DFT results

Within DFT (r2SCAN), LaB2C2 (No. 127) is found to have a mean atomic volume of 12 Å³/atom. As measured, LaB2C2 (P4/mbm) has a volume of 11.55 Å³/atom (diffraction).